How well do first-principles methods describe C6H8N2O4 (P21/c)?

Volume. Calculations give 9.542 Å³/atom with vdW-DF3-opt2, 9.761 Å³/atom with rVV10, 9.732 Å³/atom with r2SCAN+D4, 9.3 Å³/atom with r2SCAN+rVV10, 9.661 Å³/atom with r2SCAN+D3(BJ) and 10.24 Å³/atom with HSE06+D3(BJ). In the lab it is 10.45 Å³/atom (180 K, diffraction) and 10.07 Å³/atom (296 K, diffraction).